formula, symmetry, method, longitudinal speed of sound [km/s], transverse speed of sound [km/s], Debye temperature [K], experimental value
Ta, Im-3m, RPBE, 4.11, 1.98, 249, "longitudinal speed of sound = 4.1 km/s (polycrystal, 293 K), transverse speed of sound = 2.03 km/s, Debye temperature = 246 K"
thallium gallium telluride, I4/mcm, DFT-PBE, 2.31, 1.30, 133, Debye temperature = 155 K (TlSe type)
BaSn5, P6/mmm, r2SCAN+rVV10, 3.07, 1.57, 165, "Debye temperature = 182 K (roughly, from the low-temperature heat capacity, on a single crystal)"
BaIrO3, Pm-3m, DFT (LDA), 5.60, 2.87, 413, "BaIrO3 (3C): Debye temperature = 335 K (calorimetric, low-temperature specific heat)"